DFT results

Formula & Case & lab value & Theory & Volume [Å³/atom] \\
\hline
blue gold (AuIn2) & (110) biaxial strain, ε = +1.5% & unstrained AuIn2 (Fm-3m): volume 22.91 Å³/atom (diffraction) & HSE06 hybrid DFT & 24.1 \\